Calculated properties

We ran GGA-PBE on As1 Ga5 In1 P5 [P3m1] (+2% uniaxial strain parallel to [0001]) and found that its mean transverse strain is -0.344 %.
We ran SevenNet-l3i5+D3(BJ) (machine-learned potential) on ferroelectric LiNbO3 and found that its volume is 10.8 Å³/atom. When it is measured, the volume is 10.62 Å³/atom (diffraction).
We ran GGA-PBEsol on Ca1 O6 Ru2 Sr1 [I-42m] (remark: doubtful: it includes the strain energy of another functional's geometry) and found that its energy of formation is -1.99 eV/atom.
When LuVMn6O12 [C2/m] is calculated with PBE+U, the net moment is 1.30 μB/atom.
We ran PET-MAD-S 1.6 (machine-learned potential) on Ba2 O9 Sr1 Ti3 [Pm] (-0.8% (001) biaxial strain) and found that its volume is 12.6 Å³/atom.
When PbSi4CGe4 [R3m] (at 4 GPa) is calculated with rev-vdW-DF2, the density of states within about 0.2 eV of the Fermi level is 0.233 states/eV per atom.
When Cl1 Gd2 I2 N1 [P-4m2] is calculated with GGA-PBEsol, the energy of formation is -1.24 eV/atom.
We ran revPBE on ordered Sn0.5Ge0.5 [I-4m2] (+1.2% uniaxial strain parallel to [110]) and found that its density of states within about 0.2 eV of the Fermi level is 0.461 states/eV per atom and its mean Fermi velocity is 12.06 10⁵ m/s.